Calculated properties

| Crystal | Symmetry | Case | Functional | Remark | E_vac − E_VBM [eV] | measured |
|---|---|---|---|---|---|---|
| wurtzite InP | P63mc | (10-10) surface, 3.6 Å film | DFT (LDA) | - | 5.45 | InP (F-43m): ionisation energy 5.75 eV |
| beta-gallium(III) selenide | Cc, no. 9 | (010) surface, film 11.7 angstroms in thickness | DFT-PBEsol | - | 5.40 | - |
| wurtzite aluminum arsenide | P6₃mc, no. 186 | (10-10) surface, film 3.4 angstroms in thickness | PBE+D3(BJ) | - | 5.53 | AlAs (F-43m): ionisation energy 6 eV |
| B-tantalum pentoxide | C2/c, no. 15 | (001) surface, film 13.4 angstroms in thickness | DFT-PBEsol | - | 8.45 | - |
| CdHgZn2S4 | Cm | (010) surface, 3.9 Å film | PBE+D3 | - | 6.12 | - |
| Mo2 S1 Se3 | Cm, no. 8 | two-dimensional crystal, 1-layer | PBE+D3(BJ) | doubtful | 5.25 | - |
| Ge1 O4 Si1 | P2₁, no. 4 | (001) surface, film 14.0 angstroms in thickness | RPBE | - | 7.92 | - |
| B1 In1 P2 | R3m, no. 160 | (11-20) surface, film 7.4 angstroms in thickness | RPBE | - | 4.90 | - |
| Mo2S3Te | - | sheet | DFT-HSE06 | - | 5.87 | - |
| Li1 Sb1 Se2 | Cm, no. 8 | (010) surface, film 5.6 angstroms in thickness | DFT-PBE | - | 4.80 | - |
| zirconium diselenide | P2₁/c, no. 14 | (100) surface, film 6.4 angstroms in thickness | DFT-PBEsol | - | 5.13 | ZrSe2 (P-3m1): ionisation energy 6.12 eV (single crystal, (001) face, photoemission) |
| Bi1 Na1 Te2 | R-3m, no. 166 | (11-20) surface, film 4.5 angstroms in thickness | HSE06@PBE | - | 5.23 | - |